{"compound": "zinc-blende ZnS", "system": "r2SCAN-D4 optimized structure", "lab value": "refractive index = 2.37 (at 589 nm); ZnS (wurtzite, P63mc): size of the birefringence = 0.004 (single crystal, at 1400 nm)", "method": "r²SCAN", "remark": "of the electrons alone, at long wavelengths", "refractive index": 2.33, "birefringence": 0.000}
{"compound": "chalcopyrite cadmium tin diphosphide", "space_group": "I-42d", "system": "cell and ions relaxed in r2SCAN+rVV10", "lab value": "refractive index = 3.1 (chalcopyrite, at 1600 nm)", "method": "r²SCAN+rVV10 with independent particles and G0W0's gap", "remark": "at long wavelengths", "refractive index": 3.17, "birefringence": 0.0176}
{"compound": "inverse spinel CuFe2O4", "space_group": "Imma", "method": "HSE06", "remark": "of the electrons alone, at long wavelengths", "refractive index": 2.33, "birefringence": 0.158}
{"compound": "Ni3(BO3)2", "space_group": "Pnnm", "system": "on the r2SCAN+rVV10 structure", "method": "HSE06", "remark": "on the structure from r²SCAN+rVV10, of the electrons alone, at long wavelengths", "refractive index": 1.90, "birefringence": 0.0573}
{"compound": "cubic cadmium difluoride", "lab value": "refractive index = 1.56 (C1 (fluorite), at 589 nm)", "method": "HSE06", "remark": "of the electrons alone, at long wavelengths", "refractive index": 1.58, "birefringence": 0.000}
{"compound": "tetragonal zirconium(IV) oxide", "lab value": "ZrO2 (baddeleyite, P21/c): size of the birefringence = 0.07 (single crystal, at 589 nm); ZrO2 (tetragonal, P42/nmc): refractive index = 2.05 (film, visible region, approximate)", "method": "r²SCAN", "remark": "of the electrons alone, at long wavelengths", "refractive index": 2.25, "birefringence": 0.132}
{"compound": "rock-salt RbF", "space_group": "Fm-3m", "system": "on the r2SCAN structure", "lab value": "refractive index = 1.397 (at 589 nm)", "method": "PBEsol", "remark": "on the structure from r²SCAN, of the electrons alone, at long wavelengths", "refractive index": 1.46, "birefringence": 0.000}
{"compound": "BiSbTeSe2", "space_group": "R3m", "method": "RPBE", "remark": "it relaxed far from the starting structure; of the electrons alone, at long wavelengths", "refractive index": 3.70, "birefringence": 2.26}